We ran r2SCAN on Hg₃P₂ (mercury(II) phosphide) (Pn3̄m, #224) and found that its D_calc is 8.798 g cm⁻³, its mean nearest-neighbour distance is 2.730 angstrom, its lattice parameter a is 6.304 angstrom and its average distance from the Hg site to its 4 nearest neighbors is 2.730 angstrom. We ran r2SCAN on B₂Al₃P₄As (R3m, #160) and found that its D_calc is 2.870 g cm⁻³, its mean nearest-neighbour distance is 2.169 angstrom, its lattice parameter a is 3.636 angstrom, its unit-cell edge length c is 45.68 angstrom and its average distance from the B site to its 4 nearest neighbors is 2.146 angstrom. When PtZnOSe (R3m) is calculated with PBEsol, the D_calc is 9.975 g cm⁻³, the mean nearest-neighbour distance is 2.059 angstrom, the lattice parameter a is 3.086 angstrom, the unit-cell edge length c is 21.52 angstrom and the average distance from the Zn site to its 6 nearest neighbors is 2.327 angstrom. We ran PBEsol on Ni₄SiGe (P6̄m2, #187) and found that its D_calc is 8.415 g cm⁻³, its mean nearest-neighbour distance is 2.324 angstrom, its lattice parameter a is 3.923 angstrom, its unit-cell edge length c is 4.968 angstrom and its average first-shell bond length around the Ni site is 2.529 angstrom. When CrH2 (Fm-3m) is calculated with PBEsol (remark: not the ground state), the D_calc is 5.402 g cm⁻³, the mean nearest-neighbour distance is 1.754 angstrom, the lattice parameter a is 4.050 angstrom and the average distance from the Cr site to its 8 nearest neighbors is 1.754 angstrom. When TiZrMg₂O₆ (P4/mmm, #123) is calculated with PBE, the D_calc is 3.717 g cm⁻³, the mean nearest-neighbour distance is 2.087 angstrom, the lattice parameter a is 3.998 angstrom, the unit-cell edge length c is 7.927 angstrom and the average distance from the Mg site to its 12 nearest neighbors is 2.825 angstrom. We ran PBE on Ga2AlN3 (P63mc) and found that its D_calc is 5.066 g cm⁻³, its mean nearest-neighbour distance is 1.934 angstrom, its lattice parameter a is 3.187 angstrom and its unit-cell edge length c is 15.53 angstrom. We ran PBEsol on LiNbO3 (C2/m) and found that its D_calc is 4.127 g cm⁻³, its mean nearest-neighbour distance is 1.969 angstrom, its lattice parameter a is 5.021 angstrom, its cell parameter along the b axis is 9.617 angstrom, its unit-cell edge length c is 5.037 angstrom and its lattice parameter β (conventional cell) is 102.0 degrees. Measurements on LiNbO3 (R3c) find a density of 4.64 g/cm³ (298 K). When Al₆WTi (P4/mmm, #123) is calculated with PBEsol, the D_calc is 5.416 g cm⁻³, the mean nearest-neighbour distance is 2.681 angstrom, the lattice parameter a is 3.792 angstrom, the unit-cell edge length c is 8.395 angstrom and the average distance from the W site to its 12 nearest neighbors is 2.782 angstrom. We ran rev-vdW-DF2 on Sn2SbAsTe5 (P3m1) and found that its D_calc is 6.359 g cm⁻³, its mean nearest-neighbour distance is 3.055 angstrom, its lattice parameter a is 4.332 angstrom, its unit-cell edge length c is 17.23 angstrom and its average distance from the Sn site to its 6 nearest neighbors is 3.152 angstrom. When MoTaO₄ (P2₁/c, #14) is calculated with PBE, the D_calc is 8.595 g cm⁻³, the mean nearest-neighbour distance is 2.027 angstrom, the lattice parameter a is 5.114 angstrom, the cell parameter along the b axis is 5.074 angstrom, the unit-cell edge length c is 5.079 angstrom and the lattice parameter β (conventional cell) is 91.94 degrees. When La₂SbO₂ (I4/mmm, #139) is calculated with PBEsol, the D_calc is 6.446 g cm⁻³, the mean nearest-neighbour distance is 2.599 angstrom, the lattice parameter a is 4.005 angstrom, the unit-cell edge length c is 13.86 angstrom and the average distance from the Sb site to its 20 nearest neighbors is 3.847 angstrom. When it is measured, a = 4.067, c = 13.705 Å (anti-ThCr2Si2 type tetragonal, powder). When face-centered cubic molybdenum is calculated with PBE, the D_calc is 9.924 g cm⁻³, the mean nearest-neighbour distance is 2.832 angstrom, the lattice parameter a is 4.005 angstrom and the average distance from the Mo site to its 12 nearest neighbors is 2.832 angstrom. When Mo (bcc, Im-3m) is measured, the density is 10.28 g/cm³ (293 K). We ran r2SCAN on beta-tin (I4₁/amd, #141) and found that its D_calc is 7.143 g cm⁻³, its mean nearest-neighbour distance is 3.041 angstrom, its lattice parameter a is 5.867 angstrom, its unit-cell edge length c is 3.207 angstrom and its minimum pair distance r_min around Sn sites is 3.041 angstrom. Experiment gives Sn (I41/amd) a density of 7.28 g/cm³ (white tin, 293 K) and a = 5.83, c = 3.182 Å (β-Sn, polycrystal, matrix phase in melt-spun Sn-3.5Ag alloy, X-ray diffraction). When BiAgLi₂ (F4̄3m, #216) is calculated with r2SCAN, the D_calc is 7.012 g cm⁻³, the mean nearest-neighbour distance is 2.941 angstrom, the lattice parameter a is 6.792 angstrom and the average distance from the Ag site to its 8 nearest neighbors is 2.941 angstrom. Experimentally, it has a = 6.736 Å (diffraction). When Al₂SiO₅ (C2/c, #15) is calculated with PBE, the D_calc is 3.855 g cm⁻³, the mean nearest-neighbour distance is 1.798 angstrom, the lattice parameter a is 9.510 angstrom, the cell parameter along the b axis is 4.722 angstrom, the unit-cell edge length c is 6.709 angstrom and the lattice parameter β (conventional cell) is 112.1 degrees. Experiment gives Al2SiO5 (andalusite, Pnnm) a density of 3.2 g/cm³ (approximate).